DFT results

| Compound | Symmetry | System | Functional | Remark | Result | measured |
|---|---|---|---|---|---|---|
| rhombohedral BiSbSe3 | R3m | - | PET-OMat-S+D3(BJ) (machine-learned potential) | - | elastic constant C44 22.01 GPa; Poisson's ratio (Hill average) 0.288 | - |
| rhombohedral Ti4HfCN4 | R3m | - | PET-MAD-S 1.6 (machine-learned potential) | - | elastic constant C44 189.8 GPa | - |
| trigonal In3Sc5N8 | P3m1 | - | PET-OMAD-S+D3(BJ) (machine-learned potential) | - | elastic constant C44 104.2 GPa; Poisson's ratio (Hill average) 0.320; longitudinal speed of sound in a polycrystal 6.869 km/s; transverse speed of sound in a polycrystal 3.533 km/s; elastic Debye temperature 495.4 K | - |
| NaPt2S3 | R-3m | - | PET-OMAD-S (machine-learned potential) | - | elastic constant C44 8.83 GPa; Poisson's ratio (Hill average) 0.301; longitudinal speed of sound in a polycrystal 2.894 km/s; transverse speed of sound in a polycrystal 1.545 km/s; elastic Debye temperature 188.7 K | - |
| tetragonal Ba2TiPbO6 | P4/mmm | - | SevenNet-0 (machine-learned potential) | - | elastic constant C44 73.05 GPa | - |
| rhombohedral In3Ga2P4As | R3m | - | MACE-MPA-0 (machine-learned potential) | - | elastic constant C44 26.78 GPa; Poisson's ratio (Hill average) 0.302; Vickers hardness (empirical estimate) 4.570 GPa; longitudinal speed of sound in a polycrystal 4.845 km/s; transverse speed of sound in a polycrystal 2.582 km/s; elastic Debye temperature 293.8 K | - |
| rhombohedral In2AlGaO6 | R3 | - | SevenNet-0 (machine-learned potential) | - | elastic constant C44 57.48 GPa; Poisson's ratio (Hill average) 0.310; longitudinal speed of sound in a polycrystal 6.236 km/s; transverse speed of sound in a polycrystal 3.271 km/s; elastic Debye temperature 488.9 K | - |
| tetragonal LiLaBi2O7 | I-4m2 | - | MACE-MPA-0 (machine-learned potential) | - | elastic constant C44 15.92 GPa; Poisson's ratio (Hill average) 0.268; longitudinal speed of sound in a polycrystal 3.752 km/s; transverse speed of sound in a polycrystal 2.113 km/s; elastic Debye temperature 279.0 K | - |
| cubic perovskite strontium ferrate(IV) | - | - | DFT-PBEsol | - | elastic constant C44 110.3 GPa; largest spin moment on one atom 2.780 μB; Poisson's ratio (Hill average) 0.248; longitudinal speed of sound in a polycrystal 7.241 km/s; transverse speed of sound in a polycrystal 4.190 km/s; elastic Debye temperature 623.9 K | ordered moment = 2.96 μB (cubic perovskite, single crystal, for Fe, 2 K, single-crystal neutron diffraction) |
| AlBNP | P-6m2 | - | PET-MAD-S 1.6+D3(BJ) (machine-learned potential) | - | elastic constant C44 6.08 GPa; Poisson's ratio (Hill average) 0.252 | - |
| trigonal Mg2CdCo3O6 | P3m1 | - | PET-OMat-S (machine-learned potential) | - | elastic constant C44 62.32 GPa | - |
| wurtzite indium antimonide | - | - | WC | doubtful | elastic constant C44 15.60 GPa; Poisson's ratio (Hill average) 0.316; Vickers hardness (empirical estimate) 2.728 GPa; longitudinal speed of sound in a polycrystal 3.471 km/s; transverse speed of sound in a polycrystal 1.799 km/s; elastic Debye temperature 182.9 K | InSb (F-43m): Knoop hardness = 2.2 GPa, longitudinal speed of sound = 3.4 km/s, transverse speed of sound = 1.91 km/s (293 K); InSb (sphalerite, F-43m): Poisson's ratio = 0.27; InSb (zincblende, F-43m): Debye temperature = 200 K (from elastic constants) |
| cubic antimony | Im-3m | - | DFT (r2SCAN) | - | elastic constant C44 28.13 GPa; Poisson's ratio (Hill average) 0.320; longitudinal speed of sound in a polycrystal 3.648 km/s; transverse speed of sound in a polycrystal 1.877 km/s; elastic Debye temperature 209.1 K | Sb (R-3m): Poisson's ratio = 0.33 (293 K), Debye temperature = 200 K (0 to 300 K, approximate value); Sb (α-As type, R-3m): longitudinal speed of sound = 3140 m/s, or 3.14 km/s, transverse speed of sound = 1800 m/s, or 1.8 km/s |
| tetragonal Na4HgTl3 | P-4m2 | - | PET-OMAD-S (machine-learned potential) | - | elastic constant C44 18.66 GPa | - |
| trigonal Hg3S2Se | P3m1 | - | PW91 | doubtful | elastic constant C44 12.53 GPa; Poisson's ratio (Hill average) 0.365; longitudinal speed of sound in a polycrystal 3.025 km/s; transverse speed of sound in a polycrystal 1.395 km/s; elastic Debye temperature 153.6 K | - |
| trigonal Cd2SeTe | P3m1 | - | bond-order (force field) | - | elastic constant C44 17.46 GPa | - |
| Sn3GeSi2 | P3m1 | - | SevenNet-l3i5 (machine-learned potential) | - | elastic constant C44 18.75 GPa; Poisson's ratio (Hill average) 0.304; Vickers hardness (empirical estimate) 3.276 GPa; longitudinal speed of sound in a polycrystal 4.031 km/s; transverse speed of sound in a polycrystal 2.139 km/s; elastic Debye temperature 233.5 K | - |
| rhombohedral ScIn2GaO6 | R3 | - | MACE-MPA-0 (machine-learned potential) | - | elastic constant C44 63.58 GPa; Poisson's ratio (Hill average) 0.315; longitudinal speed of sound in a polycrystal 6.411 km/s; transverse speed of sound in a polycrystal 3.333 km/s; elastic Debye temperature 484.0 K | - |
| InGaAlAs3 | P3m1 | - | SevenNet-l3i5 (machine-learned potential) | - | elastic constant C44 24.02 GPa | - |
| rhombohedral In3AlN4 | R3m | on the lattice of In3GaN4 | CHGNet 0.3.0 (machine-learned potential) | - | elastic constant C44 18.67 GPa; Poisson's ratio (Hill average) 0.393; longitudinal speed of sound in a polycrystal 5.047 km/s; transverse speed of sound in a polycrystal 2.122 km/s; elastic Debye temperature 289.7 K | - |
| tetragonal Mn2Pd3Ni3 | P4mm | - | PET-OMat-S (machine-learned potential) | - | elastic constant C44 99.21 GPa | - |
| t-tellurium | - | - | PBE+D3 | - | elastic constant C44 43.31 GPa; Poisson's ratio (Hill average) 0.221; longitudinal speed of sound in a polycrystal 3.164 km/s; transverse speed of sound in a polycrystal 1.893 km/s; elastic Debye temperature 193.6 K | C44 = 32.7 GPa (trigonal, single crystal, 298 K), Poisson's ratio = 0.33 (hexagonal), longitudinal speed of sound = 2.61 km/s, transverse speed of sound = 1.41 km/s (polycrystal, 98% dense, ultrasonic pulse-echo), Debye temperature = 153 K (trigonal) |
| trigonal CaMg2PBi | P3m1 | - | PET-OMat-S+D3(BJ) (machine-learned potential) | - | elastic constant C44 36.73 GPa | - |
| trigonal Ge11Si | P3m1 | - | GFN1-xTB (tight binding) | - | elastic constant C44 30.57 GPa; Poisson's ratio (Hill average) 0.294; Vickers hardness (empirical estimate) 4.999 GPa; longitudinal speed of sound in a polycrystal 4.892 km/s; transverse speed of sound in a polycrystal 2.644 km/s; elastic Debye temperature 303.9 K | - |